FeAu2(CN)4 in C2/m by DFT (r2SCAN) -> heat of formation 0.33 eV per atom
zinc-blende AgI by hybrid DFT (HSE06) -> heat of formation -0.42 eV per atom; vs observed: formation enthalpy = -14.91 kcal/mol (zinc blende (γ))
cubic BiHgBaK in F-43m by DFT (PBE) -> heat of formation -0.64 eV per atom
SrAuGa2Si in I4mm by DFT (r2SCAN) -> heat of formation -0.54 eV per atom
orthorhombic AuCs6SbTe in P212121 by r2SCAN+rVV10 -> heat of formation -0.71 eV per atom
hexagonal PbZnCu4Mg2 in P63/mmc by DFT (r2SCAN) -> heat of formation -0.01 eV per atom
tetragonal GdKTe4 in P4/nbm by DFT (r2SCAN) -> heat of formation -1.10 eV per atom
monoclinic TiZrS6 in Pm by vdW-DF-cx -> heat of formation -1.20 eV per atom
rhombohedral WMn6O12 in R-3 by r2SCAN+U -> heat of formation -2.00 eV per atom
NaCl-type PrN by DFT (PBE) -> heat of formation -1.24 eV per atom; vs observed: formation enthalpy = -321.3 kJ/mol (powder, 298 K, oxide melt solution calorimetry)
orthorhombic Mn2NiCl6 in Pnnm by r2SCAN+U -> heat of formation -1.40 eV per atom
tetragonal LaOF in P42/mmc by hybrid DFT (HSE06) -> heat of formation -3.89 eV per atom; vs observed: LaOF (R-3m): formation enthalpy = -1211 kJ/mol (powder, 298 K, oxide melt drop solution calorimetry)